Simulation summary

| crystal | symmetry | case | theory | calculated band gap [eV] | lab value |
|---|---|---|---|---|---|
| triclinic InSnBSe5 | P-1, no. 2 | - | r²SCAN+rVV10 | 0.94 | - |
| monoclinic LaZrF7 | P2_1, no. 4 | - | PBE0 | 9.41 | - |
| monoclinic LiB3O5 (lithium triborate) | P2_1, no. 4 | - | GW (G₀W₀@r²SCAN) | 11.68 | LiB3O5 (Pna21): band gap = 7.78 eV (298 K, direct) |
| monoclinic NaFeB2O6 | C2/c, no. 15 | - | r²SCAN | 0.84 | - |
| triclinic Rb13Fe17O32 | P1, no. 1 | - | r²SCAN+U | 0.11 | - |
| La2SnO5 | Pna21 | - | r²SCAN+rVV10 | 4.26 | - |
| orthorhombic BaAlSn3 | Pnma, no. 62 | - | r²SCAN | 0.00 | - |
| orthorhombic RhSbTe2S | Pnma, no. 62 | - | HSE06 | 0.25 | - |
| NbFeRh2 | I4/mmm | - | r²SCAN | 0.00 | - |
| tetragonal AlV2O4 | I-4m2, no. 119 | - | HSE06 | 0.89 | - |
| SbF3 | Cm | no spin | r²SCAN+rVV10 | 5.59 | SbF3 (Ama2): optical gap = 4.3 eV (UV-vis-NIR absorption edge) |
| NaZnFeO3 | Cc | - | HSE06 | 4.01 | - |
| orthorhombic Zn2MoO5 | Pnma, no. 62 | - | r²SCAN | 2.76 | - |
| Sc4Sn7Sb4S24 | C2/m | - | HSE06+D3 | 0.88 | - |
| tetragonal TaVO4 | I4_1md, no. 109 | - | r²SCAN+U | 1.26 | - |
| triclinic Fe2(S2)(SO4)2·22H2O | P-1, no. 2 | - | HSE06 | 1.77 | - |